First-principles data

LDA gives MgLa2TiO6 in R-3 a theoretical band gap of 3.14 eV.

GW (G₀W₀@PBE) gives K$_{2}$ClBr in P4/mmm a theoretical band gap of 7.26 eV.

HSE06@PBE predicts that InAlO$_{3}$ in R3c has a theoretical band gap of 4.04 eV.

HSE06@PBE predicts that a two-dimensional crystal of Bi$_{3}$SbTe$_{6}$ has a theoretical band gap of 1.31 eV.

PBE gives ZnCdTe$_{2}$ in I$\bar{4}$2d a theoretical band gap of 0.78 eV.

PBE predicts that TaCrO$_{4}$ in Cmmm (under biaxial strain of -1% in the (001) plane) has a theoretical band gap of 0.00 eV. In the lab, unstrained TaCrO4 (alloy, P42/mnm) shows a band gap of 2.82 eV (UV-vis diffuse reflectance).

HSE06@PBE predicts that TaYO$_{4}$ in P$\bar{4}$m2 has a theoretical band gap of 4.39 eV. Experimentally, TaYO4 (phase not stated) has an optical gap of 5.0 eV (luminescence excitation spectrum).

GFN1-xTB (tight binding) predicts that Nb$_{3}$WS$_{7}$Se in P3m1 (under biaxial strain of +0.5% in the (0001) plane) has a theoretical band gap of 0.00 eV.

HSE06@PBE predicts that WO$_{2}$ in P6$_{3}$/mmc has a theoretical band gap of 1.86 eV.

PBEsol gives Ta$_{5}$Zr$_{2}$C$_{7}$ in C2/m (uniaxial strain ∥ [001]: +1.6%) a theoretical band gap of 0.00 eV.

HSE06@PBE gives Al$_{3}$GaO$_{6}$ in R3 a theoretical band gap of 6.31 eV. When Al3GaO6 (alloy, R-3c) is measured, the band gap is 7.88 eV (film, XPS energy-loss onset).

HSE06@PBE predicts that TaBiBa$_{2}$S$_{6}$ in R$\bar{3}$ has a theoretical band gap of 1.66 eV.

RPBE gives LaSi2TaO8 in I-4 a theoretical band gap of 3.04 eV.

LDA predicts that Ga6AlP2As5 in R3m (+2% uniaxial strain along [0001]) has a theoretical band gap of 0.60 eV.

WC gives MnNaO$_{2}$ in P$\bar{1}$ a theoretical band gap of 1.39 eV.

SCAN predicts that Zr$_{3}$NbO$_{8}$ in Pmm2 has a theoretical band gap of 0.00 eV.

PBE+D3 predicts that BiSb in P2$_{1}$/m (uniaxial strain ∥ [001]: -1%) has a theoretical band gap of 0.00 eV.

rVV10 gives VHf$_{3}$S$_{8}$ in P$\bar{3}$m1 ((0001) biaxial strain, ε$_{∥}$ = +2%, ε$_{⊥}$ = 0) a theoretical band gap of 0.00 eV.

PBE0 gives willemite-II Si$_{3}$N$_{4}$ (under biaxial strain of -1.5% in the (001) plane) a theoretical band gap of 6.24 eV. In the lab, unstrained Si3N4 (amorphous) shows a band gap of 5.0 eV (approximate value).

LDA predicts that Al3B5C in Amm2 (-3% biaxial strain in the (001) plane) has a theoretical band gap of 0.00 eV.

HSE06@PBE gives β-Y$_{2}$Si$_{2}$O$_{7}$ (uniaxial strain ∥ [001]: +3%) a theoretical band gap of 6.72 eV.

WC gives h-ScN (uniaxial strain ∥ [0001]: -3%) a theoretical band gap of 0.26 eV. Experimentally, unstrained ScN (Fm-3m) has a band gap of 0.9 eV.

r2SCAN predicts that TaP in P$\bar{6}$m2 (same cell size and shape as MoP) has a theoretical band gap of 0.00 eV. Experimentally, unstrained TaP (I41md) has a band gap of 0 eV (metallic, no gap).

HSE06@PBE gives AlB$_{2}$N$_{3}$ in Cm (shear strain of +2.4% between the [010] and [100] directions) a theoretical band gap of 3.91 eV.

r2SCAN+rVV10 predicts that Al$_{2}$GaN$_{3}$ in P6$_{3}$mc has a theoretical band gap of 3.70 eV. Measurements on Al2GaN3 (alloy, P63mc) find a band gap of 4.87 eV (film, optical transmittance and reflectance).

PBE gives Ti$_{2}$NbHfSi$_{4}$ in Pmmm a theoretical band gap of 0.00 eV.

HSE06@PBE gives a sheet of Mo2S3Te a theoretical band gap of 2.03 eV.

r2SCANh predicts that DyTaO4 in P2/c (remark: not the ground state) has a theoretical band gap of 3.97 eV.

PBE predicts that ZrGeSi$_{2}$O$_{8}$ in C2 (ordering with C2 symmetry, 100% of pairs unlike) has a theoretical band gap of 4.63 eV.

HSE06 gives InSc$_{4}$YN$_{6}$ in Cm (shear strain of +3.6% between the [010] and [001] directions) a theoretical band gap of 1.63 eV.

PBE+D3(BJ) gives Mo$_{2}$Se$_{3}$Te in Pmm2 (under biaxial strain of -2.25% in the (010) plane) a theoretical band gap of 0.36 eV. In experiments on Mo2Se3Te (alloy, P63/mmc), the optical gap is 1.42 eV (1 layer, photoluminescence peak).

BLYP gives B1 NbC a theoretical band gap of 0.00 eV. In the lab, it shows a band gap of 0 eV (a metal, no gap).